K$_{2}$EuGeSe$_{5}$ (P2$_{1}$/c, No. 14)
functional: vdW-DF-cx
lattice constant a: 11.784 Å
lattice constant b: 9.850 Å
lattice constant c: 8.735 Å
cell angle β: 90.00 degrees

corundum-type Mg$_{4}$Nb$_{2}$O$_{9}$
functional: DFT (LDA)
electronic permittivity: 4.09

orthoferrite YFeO$_{3}$, using the r2SCAN+U-optimized structure
functional: CAM-B3LYP
theoretical least direct gap: 6.74 eV
experiment: band gap 2.6 eV (n-type)

LaTi$_{2}$Al$_{20}$ (Fd$\bar{3}$m, No. 227)
functional: r²SCAN0
net moment: 0.0 μB per atom

TiN
functional: r²SCAN0
TO phonon at Γ: 554 cm⁻¹

SrC$_{2}$-I
functional: r²SCAN0
theoretical band gap: 3.9 eV

KSi$_{2}$P$_{3}$ (C2/c, No. 15)
functional: LAK
energy of formation: -0.4 eV per atom

Cs$_{2}$KMnF$_{6}$ (Fm$\bar{3}$m, No. 225)
functional: r²SCAN0
theoretical least direct gap: 4.93 eV

Cs2AgVS4 (Fddd)
functional: r²SCAN+D4
energy of formation: -1.2 eV per atom

RbInS$_{2}$ (C2/c, No. 15)
functional: HSEsol
energy of formation: -1.1 eV per atom

Eu$_{2}$ZnGe$_{2}$OS$_{6}$ (P$\bar{4}$2$_{1}$m, No. 113)
functional: AM05
lattice constant a: 9.305 Å
lattice constant c: 6.071 Å
experiment: a = 9.397, c = 6.159 Å (powder XRD)

SrAl2O4 (P21)
functional: vdW-DF-cx
energy of formation: -3.2 eV per atom
experiment: formation enthalpy -2338.9 kJ/mol, or -3.463 eV/atom (298 K)